DFT results

Crystal; Symmetry; Case; lab value; Functional; Remark; Result
ThPt5; P6/mmm, hexagonal; -; -; DFT-PBEsol; -; mean density of states in a window of roughly ±0.2 eV centred on EF 0.756 states/eV per atom
CSi7; R3; -0.8% biaxial strain in the (0001) plane; -; DFT-PBEsol; -; "mean density of states in a window of roughly ±0.2 eV centred on EF 0.147 states/eV per atom; strain energy 1.364 meV/atom; half-trace of the in-plane stress tensor (compression negative) -1.746 GPa"
Zr2NbN3; P-3m1; +3.6% biaxial strain in the (11-20) plane; -; DFT-PBE; -; "mean density of states in a window of roughly ±0.2 eV centred on EF 0.407 states/eV per atom; strain energy 43.35 meV/atom; half-trace of the in-plane stress tensor (compression negative) 15.89 GPa"
ZnGeSi2P4; I-4, tetragonal; -; -; AM05; -; mean density of states in a window of roughly ±0.2 eV centred on EF 0.243 states/eV per atom
fluorite-type CoSi2; -; at 4.5 GPa; -; DFT-PBEsol; -; "mean density of states in a window of roughly ±0.2 eV centred on EF 0.330 states/eV per atom; avg. Fermi velocity vF 7.679 10⁵ m/s"
fcc In; -; -; -; DFT-PBEsol; -; "mean density of states in a window of roughly ±0.2 eV centred on EF 0.448 states/eV per atom; avg. Fermi velocity vF 14.70 10⁵ m/s"
NiAs-type PtBi; -; at 4.5 GPa; -; RPBE; -; "mean density of states in a window of roughly ±0.2 eV centred on EF 0.445 states/eV per atom; avg. Fermi velocity vF 9.158 10⁵ m/s"
WMoN2; P3m1, trigonal; +1.5% biaxial strain in the (0001) plane; -; vdW-DF-cx; -; mean density of states in a window of roughly ±0.2 eV centred on EF 0.344 states/eV per atom
rock-salt CdSe; -; +3.6% uniaxial strain along [111], other dimensions held; -; DFT-PBE; doubtful; mean density of states in a window of roughly ±0.2 eV centred on EF 0.188 states/eV per atom
HfPtSe2Te2; P2/m, monoclinic; -; -; RPBE; -; mean density of states in a window of roughly ±0.2 eV centred on EF 0.289 states/eV per atom
Pb2CGe; P-4m2; +2.25% shear strain between [001] and [100]; -; DFT-PBE; -; "mean density of states in a window of roughly ±0.2 eV centred on EF 0.337 states/eV per atom; strain energy 0.994 meV/atom; shearing stress 0.539 GPa"
Ni3Zn3Ge2; Pmm2, orthorhombic; -; -; r²SCAN+rVV10; -; mean density of states in a window of roughly ±0.2 eV centred on EF 0.369 states/eV per atom
TaNbP2; P-6m2, hexagonal; -; -; DFT-PBEsol; -; "mean density of states in a window of roughly ±0.2 eV centred on EF 0.592 states/eV per atom; avg. Fermi velocity vF 3.536 10⁵ m/s; polycrystalline shear modulus in the Voigt-Reuss-Hill approximation 65.91 GPa; VRH-averaged elastic modulus E 177.5 GPa; elastic stiffness coefficient c11 254.4 GPa; elastic stiffness coefficient c12 142.2 GPa"
Ge9C; Cm, monoclinic; -1.5% biaxial strain in the (010) plane; -; DFT-PBEsol; -; "mean density of states in a window of roughly ±0.2 eV centred on EF 0.084 states/eV per atom; strain energy 5.484 meV/atom; half-trace of the in-plane stress tensor (compression negative) -2.793 GPa"
Sr2BiFeO6; Fm-3m, cubic; -; -; DFT-PBEsol; not the ground state; "mean density of states in a window of roughly ±0.2 eV centred on EF 0.271 states/eV per atom; near-EF spin polarization -89.67 %; maximum spin magnetic moment on a single atom 2.301 μB"
Ga5NSb4; P4/mmm, tetragonal; -; -; DFT-r2SCAN; doubtful; mean density of states in a window of roughly ±0.2 eV centred on EF 0.411 states/eV per atom
RuNiGe2; Pmc21, orthorhombic; -1.2% biaxial strain in the (001) plane; -; LAK; -; mean density of states in a window of roughly ±0.2 eV centred on EF 0.239 states/eV per atom
TiNbO4; I-4m2, tetragonal; -; -; DFT-PBE; -; "mean density of states in a window of roughly ±0.2 eV centred on EF 0.592 states/eV per atom; near-EF spin polarization 71.90 %; maximum spin magnetic moment on a single atom 0.451 μB"
RhHgPb4; I422; +1.5% uniaxial strain along [100]; -; DFT-PBEsol; -; mean density of states in a window of roughly ±0.2 eV centred on EF 0.583 states/eV per atom
BaCu2PAs; I4mm, tetragonal; -; -; DFT-PBEsol; -; mean density of states in a window of roughly ±0.2 eV centred on EF 0.469 states/eV per atom
CoPd3; Pm-3m; -; CoPd3 (alloy, Fm-3m): ordered moment 2 μB (for Co, neutron diffuse scattering); TPSS; -; "mean density of states in a window of roughly ±0.2 eV centred on EF 1.565 states/eV per atom; avg. Fermi velocity vF 2.547 10⁵ m/s; near-EF spin polarization -68.36 %; maximum spin magnetic moment on a single atom 2.058 μB"
L10 AlMn; -; -; AlMn (τ, P4/mmm): ordered moment 1.94 μB (for Mn); DFT-r2SCAN; -; "mean density of states in a window of roughly ±0.2 eV centred on EF 0.697 states/eV per atom; avg. Fermi velocity vF 4.537 10⁵ m/s; near-EF spin polarization -38.58 %; maximum spin magnetic moment on a single atom 3.215 μB"
MnFeCo6; P4/mmm, tetragonal; -; -; WC; -; "mean density of states in a window of roughly ±0.2 eV centred on EF 1.519 states/eV per atom; near-EF spin polarization -17.54 %; maximum spin magnetic moment on a single atom 2.540 μB"
Fe7Ni; C2/m; +2% biaxial strain in the (001) plane; -; DFT (LDA); -; "mean density of states in a window of roughly ±0.2 eV centred on EF 1.177 states/eV per atom; near-EF spin polarization 9.09 %; maximum spin magnetic moment on a single atom 2.058 μB; strain energy 11.33 meV/atom; half-trace of the in-plane stress tensor (compression negative) 8.593 GPa"